SbS2 (C2/c) by GGA-PBE → calculated bandgap energy 0.3 eV
pyrochlore cadmium osmate, -2% [111] uniaxial strain by r²SCAN → calculated bandgap energy 0.0 eV [experimental value: unstrained Cd2Os2O7 (pyrochlore, Fd-3m): band gap = 0.08 eV (resistivity)]
trigonal GeSi₅C₆ (P3m1), at the lattice parameters of SnSi₅C₆ by HSE06 → calculated bandgap energy 2.6 eV
CdZnSSe (P3m1) by LDA → calculated bandgap energy 0.7 eV [experimental value: Cd0.5Zn0.5S0.5Se0.5 (wurtzite, P63mc): band gap = 2.43 eV (film, 300 K, optical transmission)]
MnP-type tungsten monophosphide (Pnma), +0.5% [100] uniaxial strain by LDA → calculated bandgap energy 0.0 eV [experimental value: unstrained WP (B31, Pnma): band gap = 0 eV (a metal, no gap)]
orthorhombic HfZrNb₂N₄ (Pmm2), +2% equibiaxial strain in (001), other strain components zero by GGA-PBEsol → calculated bandgap energy 0.0 eV
rhombohedral GaBi₃Al₄O₁₂ (R3) by r²SCAN → calculated bandgap energy 3.0 eV
ideal β-cristobalite germanium(IV) oxide (Fd3̄m), biaxial ε∥ = -2%, (110) plane by HSE06@PBE → calculated bandgap energy 4.5 eV [experimental value: unstrained GeO2 (rutile, P42/mnm): band gap = 4.68 eV]